First-principles data

crystal, space group, system, experiment, functional, cell volume per atom [A^3/atom]
trigonal Ir3Co3Mo4, "P3m1, no. 156", -, -, DFT (r2SCAN), 14.0
CoNi2Ag3Al6, Pm, -, -, DFT (r2SCAN), 13.8
Sn4HgSe5, I4/m, -, -, PET-OMat-S (machine-learned potential), 27.3
triclinic AlTa2HfC4, "P-1, no. 2", -, -, DFT (r2SCAN), 11.1
TiNb2Mn3, P4/mmm, +3.6% uniaxial strain along [001], -, DFT (PBEsol), 13.7
cubic perovskite NbBaO3, -, at a pressure of 6 GPa, NbBaO3 (Pm-3m) at ambient pressure: volume = 13.18 Å³/atom (diffraction), DFT (r2SCAN), 13.4
monoclinic Ru3Mg2O8, "C2/m, no. 12", -, -, SevenNet-l3i5 (machine-learned potential), 11.3
orthorhombic Cu12Al3Ti, "Fmm2, no. 42", -1% [100] uniaxial strain, -, DFT (r2SCAN), 12.1
RbAgSiCl6, P312, at 1 GPa, -, SevenNet-l3i5 (machine-learned potential), 28.5
trigonal MnLaSbO6, "P312, no. 149", (0001)-plane biaxial strain: -1%, -, rVV10+U, 13.6
tetragonal Ga5OsU, "P4/mmm, no. 123", (100)-plane biaxial strain: +2%, -, CHGNet 0.3.0 (machine-learned potential), 18.6
hexagonal GaFe6Si, "P-6m2, no. 187", -, -, r2SCAN-L, 11.6